Computed values

NiO<sub>2</sub> in #186 by PBEsol+DMFT -> largest long-lived d-shell local moment in the paramagnetic state 0.000 Bohr magnetons, largest instantaneous d-shell magnetic moment 1.196 Bohr magnetons
Ni<sub>3</sub>Se<sub>2</sub> in #63 by vdW-DF3-opt2 -> mean atomic volume 13.8 Å³/atom [observed: Ni3Se2 (R32): volume = 15.21 Å³/atom (diffraction)]
SnCu<sub>3</sub>O<sub>4</sub> in #38 by BEEF-vdW -> average DOS within approximately ±0.4 eV of the Fermi level 0.571 states/eV per atom
TaVSi<sub>6</sub>C<sub>8</sub> in #6 by PBEsol -> average DOS within approximately ±0.4 eV of the Fermi level 0.242 states/eV per atom, spin polarization near the Fermi level 0.66 %, largest local magnetic moment (spin contribution) 0.403 Bohr magnetons
In5Br4I in C2/m by PBEsol (remark: doubtful) -> harmonic average of the effective mass of holes over crystal directions 0.211 m_e
RaBi<sub>2</sub>O<sub>6</sub> in #162 by HSE06 -> bulk modulus B<sub>0</sub> 77 GPa
alpha-SeO<sub>2</sub>, -2.4% uniaxial strain along [100] by rev-vdW-DF2 -> calculated electronic band gap 3.22 eV
L10 PtCo in P4/mmm by OFR2 (remark: not the ground state) -> magnetic moment 0.00 μ_B/atom [observed: net moment = 1.2 μB/atom]
Nb<sub>2</sub>WCo<sub>4</sub>Pt in #47 by PBEsol -> mean atomic volume 13.1 Å³/atom
TiIrSi in #189 by HSE06 -> calculated electronic band gap 0.00 eV
C8H5NiS5 in P21, at 1.5 GPa by r²SCAN+D3(BJ) -> a 5.646 Å, unit-cell parameter b 7.555 Å, lattice parameter c 11.33 Å, density ρ 2.213 g cm⁻³, mean nearest-neighbor separation 1.356 Å, min. Ni–1NN distance 2.054 Å [observed: C8H5NiS5 (P21): a = 5.918, b = 7.933, c = 11.732 Å (293 K, X-ray diffraction, on the paper's own axes)]
Ti3Ta5 in P4/mmm by r2SCAN -> average DOS within approximately ±0.2 eV of the Fermi level 1.837 states/eV per atom
BaFePtP<sub>2</sub> in #22 by r2SCAN -> longitudinal acoustic velocity (polycrystalline average) 4.111 km/s, polycrystalline transverse sound velocity 2.245 km/s, Debye temperature from elastic constants 273.6 K
Sc2LiAgTe4 in Ima2 by r²SCANh -> calculated electronic band gap 1.11 eV
MnCdS<sub>2</sub> in #115 by HSE06 (remark: not the ground state) -> magnetic moment 1.25 μ_B/atom
ordered Sn<sub>0.3</sub>Ge<sub>0.4</sub>Si<sub>0.3</sub> in #44, +1.5% biaxial strain in the (001) plane, other dimensions held by HSE06 -> calculated minimum vertical band gap 0.562 eV, elastic strain energy 6.116 meV atom⁻¹, average in-plane stress (σ<sub>xx</sub> + σ<sub>yy</sub>)/2 (tensile > 0) 2.238 GPa
Ni<sub>2</sub>Co<sub>5</sub>Cu in #65, on the lattice of Pt2Co5Cu by PBEsol -> calculated electronic band gap 0.00 eV
SrRuTeO6 in P312, -0.75% biaxial strain in the (0001) plane by HISS -> magnetic moment 0.22 μ_B/atom
ordered Ga<sub>0.5</sub>Al<sub>0.5</sub>As in #115, +3.6% shear strain between [100] and [001] by PBEsol (remark: doubtful) -> mean high-frequency relative permittivity 11.47, long-wavelength index of refraction (isotropic average) 3.387
Hf<sub>3</sub>Te<sub>2</sub> in #139, +2.25% uniaxial strain along [100], other dimensions held by optB88-vdW -> average DOS within approximately ±0.2 eV of the Fermi level 0.480 states/eV per atom
BaZrPbO<sub>5</sub> in #15 by HSE06 -> calculated minimum vertical band gap 2.788 eV
ordered PtSi<sub>0.5</sub>Sn<sub>0.5</sub> in #43 by optB88-vdW (remark: doubtful: it includes the strain energy of another functional's geometry) -> formation energy from the elements -0.39 eV per atom
Mg8S5Se2Te in P3m1 by PET-OMat-S (machine-learned potential) -> min. optical phonon freq. at Γ (imag. as negative) 24.37 cm^-1
MnFeSe<sub>2</sub> in #115, -1.5% uniaxial strain along [001] by r²SCAN+D3(BJ) -> a 3.556 Å, lattice parameter c 5.767 Å, density ρ 6.120 g cm⁻³, mean nearest-neighbor separation 2.395 Å, min. Mn–1NN distance 2.395 Å, longest Mn–X distance (X = first-shell neighbor) 2.514 Å
SrSc<sub>2</sub>FeO<sub>6</sub> in #148 by r2SCAN -> mean atomic volume 12.5 Å³/atom
AuCu3 in Pmm2 by EAM (force field) -> mean atomic volume 13.3 Å³/atom [observed: AuCu3 (Pm-3m): volume = 13.08 Å³/atom (diffraction)]
U<sub>2</sub>N<sub>2</sub>Te in #164 by MACE-MPA-0 (machine-learned potential) -> VRH shear modulus G 59.36 GPa, isotropic Young's modulus in the Voigt–Reuss–Hill (VRH) scheme 152.1 GPa, elastic stiffness constant C<sub>11</sub> 189.6 GPa, elastic stiffness constant C<sub>12</sub> 84.62 GPa, elastic stiffness constant C<sub>13</sub> 73.24 GPa, elastic stiffness constant C<sub>33</sub> 202.4 GPa
WSbBi in #139, +1.6% uniaxial strain along [001] by HSE06 -> calculated electronic band gap 0.00 eV
Nb<sub>3</sub>Mo<sub>2</sub>Cu<sub>2</sub> in #160 by PET-OMAD-S (machine-learned potential) (remark: without LO-TO splitting) -> highest phonon wavenumber at q = 0 (without LO–TO splitting) 240 cm^-1
Cs<sub>4</sub>CdIn<sub>2</sub>Cl<sub>12</sub> in #166, on the lattice of Cs4CdBi2Cl12 by HSE06 -> calculated minimum vertical band gap 3.077 eV
SnGe<sub>2</sub>SeTe<sub>2</sub> in #164 by WC -> average DOS within approximately ±0.2 eV of the Fermi level 0.022 states/eV per atom
Ag<sub>2</sub>HgSnS<sub>2</sub>Se<sub>2</sub> in #8 by r²SCAN+D3(BJ) (remark: doubtful) -> median photon energy hν for optical transitions 3.201 eV